RPBE run on tetragonal TiH2, +3.38% shear strain between [001] and [110] finished: calculated band gap = 0.00 eV [experimental value: unstrained TiH2 (phase not stated): band gap 0 eV (a metal, no gap)]
PET-OMat-S (machine-learned potential) run on 2H-NbLiS2 finished: volume = 16.0 Å³ per atom [experimental value: volume 15.49 Å³/atom (diffraction)]
DFT-LDA run on low cristobalite (SiO2), at 1.5 GPa finished: volume = 12.6 Å³ per atom [experimental value: SiO2 (P41212) at ambient pressure: volume 14.35 Å³/atom (diffraction)]
DFT (PBEsol) run on CaSr2NSb (#123) finished: shear modulus (Hill average) = 43.71 GPa, Young's modulus (Hill average) = 103.1 GPa, highest zone-centre vibration of the computed cell = 276.9 cm⁻¹, Poisson's ratio (Hill average) = 0.179, longitudinal speed of sound in a polycrystal = 4.954 km/s, transverse speed of sound in a polycrystal = 3.098 km/s